{"compound": "hexagonal IrB3", "space_group": "P63/mmc, No. 194", "system": "neutral boron monovacancy (4-fold site), calculated in a cell of 32 atoms", "method": "r2SCAN+D3(BJ)+SOC", "DOS within ~0.4 eV of EF [states/eV per atom]": 0.397}
{"compound": "tetragonal BeCdSn2As4", "space_group": "I-4, No. 82", "method": "DFT (r2SCAN)", "harmonic average of the effective mass of holes over crystal directions [m0]": 0.097}
{"compound": "Sn2GeSi2", "space_group": "C2/m", "system": "(100) surface, 10.4 Å film, hydrogen-capped", "method": "DFT (PBEsol)", "surface formation energy with respect to the bulk and H2 molecules [J/m²]": 0.346}
{"compound": "Pb5Sn3S8", "space_group": "Pmm2", "system": "neutral S vacancy (site 2 of 6), 32-atom cell", "method": "DFT (r2SCAN)", "remark": "doubtful: the cells may differ in a second way, such as a distortion that only some of them made, so their differences needn't come from the stated change", "maximum host-atom displacement Δr_max [Å]": 0.511}
{"compound": "trigonal AuIn2", "space_group": "P31m, No. 157", "system": "silver dopant on a gold site (site 1 of 2), 1 of 9 replaced", "method": "DFT (PBEsol)", "lattice parameter a [Å]": 7.627, "unit cell dimension c [Å]": 3.918, "doped-site bond distance d_avg, averaged over the 9 nearest neighbours [Å]": 2.905, "ΔV/V (per-atom volumes) [%]": 0.064}
{"compound": "trigonal BaCu2GeS4", "space_group": "P3121, No. 152", "system": "oxygen dopant on a sulfur site (site 1 of 2), 1 of 36 replaced", "expt.": "undoped BaCu2GeS4 (P3121): band gap = 2.47 eV (powder)", "method": "hybrid DFT (HSE06)", "calculated maximum gap around the Fermi energy [eV]": 2.366, "calculated HOMO-LUMO gap [eV]": 2.366}
{"compound": "NiAs-type AlP", "space_group": "P63/mmc", "system": "(10-10) surface, 15.5 Å film", "method": "DFT (r2SCAN)", "average nearest-neighbour interatomic distance [Å]": 2.485, "height difference between the highest and lowest nuclei in the film [Å]": 14.65, "minimum nearest-neighbour distance [Å]": 2.441}
{"compound": "rhombohedral HfTaCN (11-20) surface", "space_group": "R-3m, No. 166", "system": "6.3 Å thin film", "method": "HISS", "remark": "doubtful: it includes the strain energy of another functional's geometry", "surface energy σ [J/m²]": 3.37}
{"compound": "rhombohedral AgAlS2", "space_group": "R-3m, No. 166", "expt.": "AgAlS2 (I-42d): band gap = 3.13 eV (single crystal, room-temperature gap)", "method": "EV93", "calculated maximum gap around the Fermi energy [eV]": 2.162, "calculated HOMO-LUMO gap [eV]": 2.162}
{"compound": "CaLaZn", "space_group": "I4mm", "method": "hybrid DFT (HSE06)", "remark": "doubtful: it includes the strain energy of another functional's geometry", "formation energy per atom [eV/atom]": -0.17}
{"compound": "luzonite (Cu3AsS4)", "system": "gold dopant on a copper site (site 1 of 2), 1 of 12 replaced", "method": "BEEF-vdW", "DOS within ~0.4 eV of EF [states/eV per atom]": 0.240}
{"compound": "C11b Ti2Pd", "system": "molybdenum dopant on a palladium site, 1 of 9 replaced", "method": "DFT (r2SCAN)", "remark": "doubtful", "ΔE_sub [eV]": 1.08}